First-principles data

AlB₃N₄ (C2/m, No. 12) by rVV10 => heat of formation -1.01 eV atom⁻¹
Cu3Au-type Au₃Pd by GGA-PBEsol => heat of formation -0.07 eV atom⁻¹; vs experiment: Au3Pd (alloy, Fm-3m): formation enthalpy -32 kJ/mol, or -0.082 eV/atom (298 K, direct reaction calorimetry)
Pb₃S₂Se (P2/m, No. 10) by PET-OMat-S (machine-learned potential) => heat of formation -0.55 eV atom⁻¹
HgZn₅S₆ (P3m1, No. 156) by GGA-PBEsol => heat of formation -0.71 eV atom⁻¹
NbTaHf₂C₄ (Imma, No. 74), ordered Imma structure with 62% unlike-atom pairs by GGA-PBEsol => heat of formation -0.87 eV atom⁻¹
Sc2GaAlN4 (R3m) by PET-OMat-S (machine-learned potential) => heat of formation -1.25 eV atom⁻¹
SnW₃Se₆Te₂ (P-6m2, No. 187) by optB88-vdW => heat of formation -0.19 eV atom⁻¹
Mn2FeCo (P4/mmm) by GGA-PBEsol => heat of formation 0.07 eV atom⁻¹